Calculated properties

Calculations on Cs₂Cu₂TiTe₄ (C222) with r²SCAN yield a magnetic moment per atom of 0.00 μ_B/atom. With r²SCAN+U, we obtain for ZnV₄O₉ (P4/n) a mass density of 4.05 g/cm³ and an energy relative to competing phases of 65 meV atom⁻¹. Calculations on the (10-11) surface of Ac4AgGeP3 (R3m) with r²SCAN+rVV10 yield a surface energy per unit area of 0.74 J/m2. Calculations on In₄As₂S₃ (P3m1) with r²SCAN+rVV10 yield a V/N of 26.0 A^3/atom. With r²SCAN+rVV10, we obtain for Y3BiO6 (P1) a computed Eg^dir of 2.80 eV. With r²SCAN, we obtain for BaAuInO4 (P21/m) a mass density of 7.45 g/cm³, an energy relative to competing phases of 32 meV atom⁻¹ and a cohesive energy (E_coh) of 4.41 eV atom⁻¹. With r²SCAN+rVV10, we obtain for FeHfZrS₅ (C2/m) a mass density of 4.63 g/cm³, an energy relative to competing phases of 69 meV atom⁻¹, a cohesive energy (E_coh) of 5.54 eV atom⁻¹ and a DOS at EF of 0.27 per eV per atom. Calculations on NdAlBi₂ (Pm) with r²SCAN+rVV10 yield a mass density of 8.19 g/cm³, an energy relative to competing phases of 43 meV atom⁻¹ and a DOS at EF of 0.22 per eV per atom. Calculations on La₁₂Fe₆Sn (Im3̄) (element: Fe) with r²SCAN, calibrated yield a ⁵⁷Fe Mössbauer isomer shift δ of -0.40 mm/s. With r²SCAN+rVV10, we obtain for Cu₂Ta₂Se₅ (P2₁) an E_form of -0.69 eV atom⁻¹. Calculations on Ca3ScAlSb4 (R3c) (no spin) with r²SCAN yield a V/N of 29.4 A^3/atom. With r²SCAN+rVV10, we obtain for SnP2S7 (C2/c) a mass density of 2.77 g/cm³, an energy relative to competing phases of 19 meV atom⁻¹ and a cohesive energy (E_coh) of 3.53 eV atom⁻¹. Calculations on Mn2Fe3Al3 (Immm) with r²SCAN yield a shear modulus of 45 GPa and an elastic modulus of 119 GPa. With r²SCAN+rVV10, we obtain for GaReI₆ (P1̄) a V/N of 42.5 A^3/atom. In the lab, NbMnSi (P-62m) shows a volume of 14.07 Å³/atom (diffraction). With r²SCAN, we obtain for NbMnSi (F4̄3m) a V/N of 16.2 A^3/atom. Calculations on MgFeSiO₄ olivine with r²SCAN+U yield a magnetic moment per atom of 0.00 μ_B/atom. When Cr2GeC (P63/mmc) is measured, the density is 6.88 g/cm³ (theoretical density from lattice parameters). Calculations on Cr₂GeC MAX phase with r²SCAN yield a mass density of 6.72 g/cm³ and a DOS at EF of 0.39 per eV per atom. Calculations on AlO(NO₃) (Pnma) with r²SCAN yield a V/N of 12.7 A^3/atom. With PET-OMat, harmonic, on a structure that the potential relaxed and DFT didn't, we obtain for Cu4MgO3 (Pmm2) a lowest Γ-point optical phonon frequency from a machine-learned potential (negative if imaginary) of 6 cm^-1, a highest zone-centre mode wavenumber from an ML force field neglecting LO/TO splitting of 644 cm^-1, a minimum phonon frequency over cell-doubling q-points with a machine-learned interatomic potential (negative values denote imaginary frequencies) of -77 cm^-1, a most negative phonon frequency (MLIP, 0 if no imaginary modes) of -77 cm^-1 and a highest phonon frequency from a machine-learned interatomic potential of 644 cm^-1. Calculations on Zr₅C₄Sb (P6₃/mmc) with PBEsol yield a magnetic moment per atom of 0.00 μ_B/atom. With r²SCAN, we obtain for La₃PdAlS₇ (P6₃) a max. atomic moment of 0.64 μ_B, a μ_0M_s of 0.00 T and an energetic preference for ferromagnetism over the lowest-lying alternative ordering of -48 meV per magnetic atom. Calculations on NaTiHg (P21/m) with r²SCAN yield a mass density of 6.58 g/cm³, an energy relative to competing phases of 70 meV atom⁻¹, a cohesive energy (E_coh) of 2.20 eV atom⁻¹ and a DOS at EF of 0.51 per eV per atom. Calculations on PdTeO₄ (P2/m) with r²SCAN+rVV10 yield a V/N of 13.0 A^3/atom. Calculations on Ti₂CO₂ (Pmmn) with r²SCAN+rVV10 yield an E_form of -2.24 eV atom⁻¹. Calculations on Si₂O₃NH (I2₁2₁2₁) with r²SCAN+rVV10 yield a magnetic moment per atom of 0.00 μ_B/atom. Calculations on the LiCdIn₃Bi₄ (210) surface (P4̄3m) with r²SCAN+rVV10 yield a surface energy per unit area of 0.48 J/m2. With r²SCAN, we obtain for the Cs₂SbBrCl₅ (102) surface (I4₁/amd) (remark: perhaps lowered by a distortion) a surface energy per unit area of 0.10 J/m2. In experiments on NiS (R3m), the bulk modulus is 111 GPa (single crystal, single-crystal X-ray diffraction to 34.7 GPa). With r²SCAN, we obtain for rhombohedral NiS a bulk modulus B of 77 GPa. Calculations on BaRh₂SiS₆ (P1̄) with r²SCAN yield a computed Eg^dir of 0.80 eV. Calculations on ZrTi₂Mn₃ (R3m) with r²SCAN yield a max. atomic moment of 3.02 μ_B, a μ_0M_s of 0.53 T and a Fermi-level spin polarization magnitude of 56 %. With r²SCAN, we obtain for Sr₃CaH₆F₂ (Pm) a V/N of 14.3 A^3/atom. With r²SCAN+U, we obtain for LaTi₃O₆ (P2₁/c) an E_form of -3.34 eV atom⁻¹.